{"formula": "delafossite LaCuO2", "sg": "R-3m, #166", "xc": "PBEsol", "volume [Å³ per atom]": 17.7, "experimental value": "volume = 18.10 Å³/atom (diffraction)"}
{"formula": "Al5P3As2", "sg": "I-4m2, #119", "case": "zinc dopant on an aluminum site (Zn_Al) (next to 4 As), 1 of 25 replaced", "xc": "r2SCAN", "substitution energy E_sub [eV]": 1.64}